Task: estimate the GGA-PBEsol result for WAg [Cmme, no. 67].
Answer: formation enthalpy 0.32 eV per atom

Q: What does HSE06 give for Ti<sub>2</sub>V<sub>4</sub>W<sub>3</sub> [P-3m1, no. 164] (remark: doubtful: it includes the strain energy of another functional's geometry)?
A: The formation enthalpy is 0.01 eV per atom.

Task: estimate the AM05 result for Ni<sub>2</sub>In<sub>3</sub> [P-3m1, no. 164] (remark: doubtful: it includes the strain energy of another functional's geometry).
Answer: formation enthalpy -0.15 eV per atom
Experimentally, it has a formation enthalpy of -103.6 kJ/mol (298.15 K, experimental value quoted from Schmid).

Task: estimate the PET-OMAD-S (machine-learned potential) result for NbW4Mo2 [Fmm2].
Answer: formation enthalpy -0.02 eV per atom

Task: estimate the GGA-PBEsol result for Ni<sub>2</sub>AlP [P2<sub>1</sub>/c, no. 14].
Answer: formation enthalpy -0.62 eV per atom

Task: estimate the r2SCAN+SOC result for Nb<sub>2</sub>CuC MAX phase (remark: doubtful: it includes the strain energy of another functional's geometry).
Answer: formation enthalpy -0.27 eV per atom

Task: estimate the SCAN result for Ca<sub>6</sub>CuPdGa<sub>6</sub>Sn<sub>4</sub> [P-62m, no. 189] (remark: doubtful: it includes the strain energy of another functional's geometry).
Answer: formation enthalpy -0.57 eV per atom

Q: What does r²SCAN give for W<sub>4</sub>Mo<sub>4</sub>Cr [Fmmm, no. 69]?
A: The formation enthalpy is 0.07 eV per atom.